## Mn2IrCo [C2/m]
PET-OMat-S (machine-learned potential) results
remark: not the ground state
volume: 11.7 Å³ per atom

## HfTaC2 [P4/mmm]
TPSS results
volume: 11.8 Å³ per atom

## GeSnSSe [R3m], at 8 GPa
GGA-PBEsol results
volume: 20.3 Å³ per atom

## 4H-SiC
MACE-MPA-0 (machine-learned potential) results
volume: 10.6 Å³ per atom
lab value: SiC (24-layer polytype, R3m): volume 10.37 Å³/atom (diffraction)

## GeSi₅C₆ [P3m1, no. 156], under uniaxial strain of +3% in the [112̄0] direction
CHGNet 0.3.0 (machine-learned potential) results
volume: 10.8 Å³ per atom

## SrK₂H₂Br₂ [P4/mmm, no. 123], 4 GPa
PET-OMAD-S+D3(BJ) (machine-learned potential) results
volume: 24.5 Å³ per atom

## Fe3CoPd4Ni4 [Pmm2]
r²SCAN results
volume: 12.5 Å³ per atom

## Sn₂SeTe [R3̄m, no. 166]
SCAN results
volume: 29.4 Å³ per atom

## Mn3RhN [Pm-3m]
SevenNet-0 (machine-learned potential) results
volume: 11.8 Å³ per atom

## Hf₃Al₄C₆ [R3̄m, no. 166]
r²SCAN results
volume: 11.9 Å³ per atom

## CoFeB₂ [Pmc2₁, no. 26]
GGA-PBEsol results
volume: 7.6 Å³ per atom

## Ti3VO8 [Cm]
GGA-PBE results
volume: 12.1 Å³ per atom

## PbGe [I4̄m2, no. 119]
GGA-PBE results
volume: 26.4 Å³ per atom

## Al5BN3P3 [Cm]
GGA-PBEsol results
volume: 13.8 Å³ per atom

## Cr₂MgO₄ [I4₁/amd, no. 141]
r²SCAN results
volume: 10.4 Å³ per atom
lab value: volume 10.31 Å³/atom (diffraction)

## AlSc₂Mg [Fm3̄m, no. 225]
MACE-MPA-0 (machine-learned potential) results
volume: 21.1 Å³ per atom